When LaCo3 (R-3m) is calculated with r²SCAN, the computed electronic band gap is 0.00 eV. We ran r²SCAN on Ca2(CN2)Cl2 (C2/m) and found that its computed electronic band gap is 5.04 eV. We ran HSE on triclinic SrAs<sub>2</sub>S<sub>4</sub> (P1) and found that its computed electronic band gap is 2.59 eV. Measurements on HoN (Fm-3m) find a smallest direct gap of 1.48 eV (film, optical spectroscopy). When HoN (Fm-3m) is calculated with HSE (remark: 4f levels left out), the computed electronic band gap is 0.91 eV. When wolframite InNbO<sub>4</sub> is calculated with HSE, the computed electronic band gap is 4.86 eV. When orthorhombic BAsO<sub>4</sub> (C222<sub>1</sub>) is calculated with HSE, the computed electronic band gap is 6.34 eV. We ran HSE on orthorhombic NaHS (Ama2) and found that its computed electronic band gap is 4.32 eV. When rhombohedral BaSn(BO<sub>3</sub>)<sub>2</sub> (R-3c) is calculated with HSE, the computed electronic band gap is 5.72 eV. When Cu2CdO2 (P41212) is calculated with HSE, the computed electronic band gap is 1.42 eV. When KSm2NiO5 (Pnma) is calculated with r²SCAN+U (remark: 4f levels left out), the computed electronic band gap is 0.68 eV. We ran vdW-DF3-opt2 on post-perovskite CaPtO<sub>3</sub> and found that its computed electronic band gap is 1.22 eV. In experiments on NaLaW2O8 (I41/a), the optical gap is 4.07 eV (powder, UV absorption spectroscopy). When tetragonal NaLaW<sub>2</sub>O<sub>8</sub> (I4/m) is calculated with HSE, the computed electronic band gap is 4.82 eV. When hexagonal ZnMoN<sub>2</sub> (P6<sub>3</sub>/mmc) is calculated with r²SCAN, the computed electronic band gap is 0.78 eV. We ran r²SCANh on orthorhombic Pb<sub>2</sub>LaCl<sub>2</sub>F<sub>5</sub> (Imm2) and found that its computed electronic band gap is 5.13 eV. We ran r²SCAN+U on triclinic Ni<sub>3</sub>F<sub>10</sub> (P-1) and found that its computed electronic band gap is 0.00 eV. When triclinic NbS<sub>2</sub>Br<sub>2</sub> (P-1) is calculated with HSE, the computed electronic band gap is 2.45 eV. We ran r²SCAN on Cs2CeI4Cl2 (I4/mmm) and found that its computed electronic band gap is 0.87 eV. Experiment gives YTaO4 (P2/c) an optical gap of 5.1 eV (at an unstated temperature, from absorption and luminescence, on a powder). When orthorhombic YTaO<sub>4</sub> (Cmc2<sub>1</sub>) (without spin polarization) is calculated with r²SCAN, the computed electronic band gap is 4.12 eV. When tetragonal KNaLa<sub>2</sub>O<sub>4</sub> (I-4m2) is calculated with HSE, the computed electronic band gap is 5.00 eV. When tetragonal PtSnI<sub>6</sub> (P4<sub>2</sub>/mcm) is calculated with r²SCAN+rVV10, the computed electronic band gap is 0.00 eV. When gudmundite (FeSbS) is calculated with HSE, the computed electronic band gap is 1.31 eV. We ran HSE on AuScSe2 (R-3m) and found that its computed electronic band gap is 1.54 eV. When TiNiCu (I4mm) is calculated with r²SCAN, the computed electronic band gap is 0.00 eV. We ran HSE on trigonal PbHgF<sub>6</sub> (P312) and found that its computed electronic band gap is 2.99 eV. When orthorhombic Ag<sub>2</sub>BiSbSe<sub>4</sub> (Imma) is calculated with r²SCAN+rVV10, the computed electronic band gap is 0.33 eV. Experiment gives MgSiO3 (enstatite, Pbca) a band gap of 8.8 eV (300 K, normal-incidence specular reflectance). We ran r²SCAN0 on akimotoite (MgSiO<sub>3</sub>) (R-3) and found that its computed electronic band gap is 9.76 eV. We ran HSE on monoclinic CoMnPN<sub>3</sub> (P2<sub>1</sub>) and found that its computed electronic band gap is 3.01 eV. When tetragonal Ba<sub>3</sub>SnO<sub>5</sub> (I4/mcm) is calculated with HSEsol, the computed electronic band gap is 2.94 eV. When triclinic Mn<sub>3</sub>Ga<sub>4</sub>Si<sub>3</sub>N<sub>10</sub> (P1) is calculated with r²SCAN, the computed electronic band gap is 1.90 eV. When rhombohedral CaZn(CO<sub>3</sub>)<sub>2</sub> (R-3) is calculated with r²SCAN+rVV10, the computed electronic band gap is 4.80 eV. We ran r²SCAN on NaYF4 (I41/amd) and found that its computed electronic band gap is 7.88 eV. We ran HSE06 with spin-orbit coupling on NaMgBi (P4/nmm) and found that its computed electronic band gap is 0.14 eV.